Li4Hg2P2Se (P-3m1); r2SCAN+rVV10; shear modulus: 22 GPa; Young's modulus: 57 GPa
ZnSi2As2Te2 (P-42_1m); HSE06; net moment: 0.00 μB/atom
Cs2TlInAs2 (Ibam); HSE06; computed band gap: 0.53 eV
SrZn2P2 (P-3m1), temperature: 300; Boltzmann equation in PET-MAD, on a structure that the potential relaxed and DFT didn't; mean lattice thermal conductivity at 300 K by the Boltzmann equation in a learned potential: 9.31 W/(m K); lattice thermal conductivity in its best direction at 300 K by the Boltzmann equation in a learned potential: 10.09 W/(m K); lattice thermal conductivity in its worst direction at 300 K by the Boltzmann equation in a learned potential: 7.75 W/(m K); ratio of the best direction's lattice thermal conductivity to the worst's at 300 K by the Boltzmann equation in a learned potential: 1.30; mean lattice thermal conductivity with one isotope of each element at 300 K by the Boltzmann equation in a learned potential: 9.90 W/(m K); mean width of the phonons, as a share of their frequency, at 300 K by the Boltzmann equation in a learned potential: 1.89 %
SiO(SeO3) (Pna21); G₀W₀@r2SCAN; computed least direct gap by G0W0, before the exciton: 7.45 eV
CuTe2 (P-3m1), (10-10) surface; r2SCAN+rVV10; work function: 4.56 eV
HfMoN (P4/nmm); r2SCAN; volume: 13.1 Å³/atom
In5As3Se3 (Pmm2); r2SCAN+rVV10; net moment: 0.00 μB/atom
Ge7S8 (Imm2); r2SCAN+D4; energy of formation: -0.29 eV/atom
Ca2ZrSnN4 (R-3m), (01-18) surface; r2SCAN+rVV10; surface energy: 1.20 J/m2
La4InO3 (10-12) surface (P6_3/mmc); r2SCAN; surface energy: 0.81 J/m2
Zn2Ga2O5 (R3m); r2SCAN; energy of formation: -1.84 eV/atom
LuZrBi2 (R-3m); r2SCAN; volume: 28.2 Å³/atom
Ag2SnTeSe2 (Cmc2_1); HSE06+D3; net moment: 0.00 μB/atom
ScNiIn (P-62m); LDA; volume: 16.6 Å³/atom
IrSiS (P21/c), temperature: 300; HSE06; lattice thermal conductivity along c at 300 K by the Boltzmann equation in HSE06: 37.52 W/(m K)
ZnGa2GeN4 (I-42m), temperature: 300; Boltzmann equation in PET-MAD, on a structure that the potential relaxed and DFT didn't; share of the lattice thermal conductivity that is tunnelling between modes at 300 K by the Boltzmann equation in a learned potential: 0.29 %; share of the heat-carrying phonons' scattering that is by four-phonon collisions at 300 K by the Boltzmann equation in a learned potential: 3.5 %; free path beyond which half of the heat is carried at 300 K by the Boltzmann equation in a learned potential: 323.5 nm; lattice thermal conductivity along a at 300 K by the Boltzmann equation in a learned potential: 89.71 W/(m K); lattice thermal conductivity along b at 300 K by the Boltzmann equation in a learned potential: 89.71 W/(m K); lattice thermal conductivity along c at 300 K by the Boltzmann equation in a learned potential: 89.75 W/(m K)
ordered Hg0.5Cd0.5O (R-3m); r2SCAN; electronic permittivity by r2SCAN: 4.94
MnCu3 (P4/mmm); r2SCAN; bulk modulus: 135 GPa
BaPd2Ge2 (I4/mmm); PBEsol; bulk modulus: 58 GPa
Pb3MgSe2S2 (I4/mmm); r2SCAN+rVV10; energy of formation: -0.82 eV/atom
CuO (C2/c); r2SCAN+U; energy of formation: -0.81 eV/atom; vs experiment: CuO (monoclinic, C2/c): formation enthalpy = -155 kJ/mol (298 K)
CdGa2GeAs4 (P222_1); r2SCAN+rVV10; bulk modulus: 68 GPa
defect chalcopyrite HgIn2Se4; r2SCAN+rVV10; volume: 28.6 Å³/atom; vs experiment: volume = 28.00 Å³/atom (diffraction)
CaMgHf3C2O3 (R3m); r2SCAN; shear modulus: 118 GPa; Young's modulus: 292 GPa
SiS2 (I2_13); r2SCAN; energy of formation: -0.73 eV/atom; vs experiment: SiS2 (Ibam): formation enthalpy = -250.6 kJ/mol (298 K)
Zr4MoGe3 (10-10) surface (P-31m); r2SCAN; surface energy: 2.05 J/m2
Be4TeSe3 (P-43m); r2SCAN; computed least direct gap: 2.49 eV
In2Sn2Te3 (R-3m); r2SCAN+rVV10; volume: 31.9 Å³/atom
Ga2Al2SnO8 (C2/m); HSE06; computed band gap: 4.62 eV
Zn3InPTe3 (R3m); r2SCAN; volume: 27.8 Å³/atom
CdBe4Te5 (I-4m2); r2SCAN+rVV10; computed band gap: 2.11 eV